Computed values

- monoclinic Pd8AuGe2 (C2/m, No. 12): GGA-PBEsol volume 14.9 Å³/atom
- monoclinic Co4Ag3Al (Cm, No. 8), non-spin-polarized: optB88-vdW density of states within about 0.2 eV of the Fermi level 1.408 states/eV per atom
- hexagonal chromium(II) selenide (P6_3/mmc, No. 194): DFT-LDA volume 15.5 Å³/atom; vs experimental value: volume = 17.69 Å³/atom (diffraction)
- monoclinic Hf4FeCuP2 (Pm, No. 6): GGA-PBEsol density of states within about 0.2 eV of the Fermi level 0.637 states/eV per atom
- monoclinic CoNi4Cu3 (P2/m, No. 10), ε_biax = -1% in the (001) plane: HISS calculated band gap 0.00 eV
- trigonal HfPtS3Te (P3m1, No. 156): BEEF-vdW mean electron mass 0.72 m_e
- MnCu2Ga (Fm-3m), started as I4/mmm: r2SCAN-L volume 13.0 Å³/atom
- tetragonal CoNiAgAl3 (I4/mmm, No. 139), I4/mmm ordering, 100% unlike pairs: r²SCAN energy of formation -0.39 eV/atom
- Pb5SnS5Te (P3m1): DFT-LDA density of states within about 0.4 eV of the Fermi level 0.095 states/eV per atom
- sulvanite-type Cu3NbTe4: r²SCAN volume 27.0 Å³/atom
- trigonal BaNiBiO6 (P312, No. 149): SevenNet-0 (machine-learned potential) volume 15.9 Å³/atom
- tetragonal Cr2Cu5Ni (I4/mmm, No. 139): r2SCAN+rVV10 density of states within about 0.2 eV of the Fermi level 0.409 states/eV per atom, spin polarisation near the Fermi level 43.18 %, largest spin moment on one atom 3.464 μB
- trigonal Ca3Fe2PbO9 (P-3m1, No. 164): PET-OMat-S (machine-learned potential) (remark: without LO-TO splitting) top optical phonon 683 cm-1
- HP1-silicon disulfide, shear strain of +1.2% between the [010] and [100] directions: HSE06+D3 calculated band gap 4.32 eV
- HfTeF2 (Pmmn): r²SCAN energy of formation -2.64 eV/atom
- hexagonal Hf4AlC3 (P6_3/mmc, No. 194): GGA-PBEsol volume 14.4 Å³/atom
- trigonal Sn3S2Te4 (P3m1, No. 156): r2SCAN+D3(BJ) density 5.888 g/cm³, mean distance to the nearest neighbour 2.807 Å, lattice constant a 3.963 Å, lattice constant c 19.30 Å, mean distance from the Sn site to its first shell of neighbours 2.800 Å
- cubic barium hexafluorostannate (Fm-3m, No. 225), +1.6% biaxial strain in (111), no Poisson relaxation: GW (G0W0 from r2SCAN) calculated smallest direct gap 10.34 eV
- hexagonal LaFe2Ge (P6_3/mmc, No. 194): r²SCAN density 6.795 g/cm³, mean distance to the nearest neighbour 2.552 Å, lattice constant a 4.250 Å, lattice constant c 10.10 Å, mean distance from the Ge site to its 6 nearest neighbours 2.469 Å
- MgCdCu2O4 (Cmmm): GGA-PBEsol density of states within about 0.2 eV of the Fermi level 0.387 states/eV per atom
- hexagonal Mn6BSi2 (P-62m, No. 189), spin-polarized, FM: SCAN net moment 1.96 μB/atom
- gamma-nitrogen (N): HSE06+D3 calculated smallest direct gap 9.374 eV, energy relative to the R-3c structure -0.90 meV/atom; vs experimental value: N2 (Pa-3): optical gap = 8.5 eV (film, 6 K, VUV absorption)
- Fe5Pd (P-3m1): HISS net moment 2.50 μB/atom
- orthorhombic HfCoSi (Pnma, No. 62), ε_biax = +1.2% in the (001) plane: r²SCAN lattice constant a 6.437 Å, lattice constant b 3.857 Å, lattice constant c 6.944 Å, density 10.23 g/cm³, mean distance to the nearest neighbour 2.449 Å, shortest distance from Hf to its first shell of neighbours 2.697 Å
- orthorhombic Cs3RbSe2 (Fmmm, No. 69): SevenNet-0+D3(BJ) (machine-learned potential) transverse speed of sound in a polycrystal 1.135 km/s, elastic Debye temperature 104.7 K
- tetragonal TiW2Al5 (P4/mmm, No. 123), -0.5% [110] uniaxial strain: GGA-PBEsol volume 15.0 Å³/atom
- Na2Li2TiS2O2 (C2/m), at 8 GPa: HSE calculated smallest direct gap 1.072 eV, median energy of the optical transitions 6.024 eV
- tetragonal Al2PAs (P4/mmm, No. 123): vdW-DF3-opt2 volume 17.4 Å³/atom
- tetragonal Cu3CoPtNi (P4mm, No. 99): SevenNet-l3i5 (machine-learned potential) shear modulus (Hill average) 47.67 GPa, Young's modulus (Hill average) 130.1 GPa, elastic constant C11 254.2 GPa, elastic constant C12 112.4 GPa, elastic constant C13 154.8 GPa, elastic constant C33 153.6 GPa
- orthorhombic Cd3STe2 (Imm2, No. 44), lattice fixed to that of Hg3STe2: r2SCAN0 calculated smallest direct gap 2.328 eV
- orthorhombic Mg2SbAs3 (Cmc2_1, No. 36): DD-r2SCANH calculated band gap 1.11 eV
- trigonal Ag2CuSn (P3m1, No. 156): GGA-PBEsol volume 17.5 Å³/atom